r²SCAN gives a two-dimensional (2D) nanosheet of ordered GaSe0.5S0.5 (remark: without LO-TO splitting) a highest optical phonon frequency at Γ of 340 cm⁻¹. PET-OMat-S (machine-learned potential) predicts that W6C5 (C2/m) has a softest optical mode frequency at q = 0 (negative if unstable) of 96.20 cm⁻¹. PBE+D3(BJ) gives TaHfS2Se2 (P3m1) a mean atomic volume of 21.3 Å³/atom. rSCAN gives Ti3Si5C8 (P-4) a formation energy of -0.22 eV/atom. Measurements on unstrained Ag (Fm-3m) find a volume of 17.06 Å³/atom (diffraction). SCC-DFTB (tight binding) gives silver (-1.5% [110] uniaxial strain) a mean atomic volume of 19.2 Å³/atom. GGA-PBE gives TiWO5 (Pmn21) (-1% biaxial strain in the (001) plane) a lattice constant a of 3.764 Å, a unit-cell parameter b of 3.900 Å, a cell length c of 12.76 Å, a D_calc of 5.525 g cm⁻³, a ⟨dNN⟩ of 1.806 Å and a minimum first-shell distance around W of 1.762 Å. GGA-PBE predicts that Cu3TeS3Cl (R3m) (+1% biaxial strain in the (11-20) plane, other dimensions held) (remark: doubtful) has a directional harmonic mean hole mass ⟨1/mh*⟩⁻¹ of 0.982 mₑ. r²SCAN predicts that CrPS3 (C2/m) has a D(E) averaged from about 0.2 eV below to about 0.2 eV above EF of 0.351 states/eV per atom, a DOS spin polarization near EF of -12.47 % and a largest atomic spin magnetic moment of 2.787 μ_B.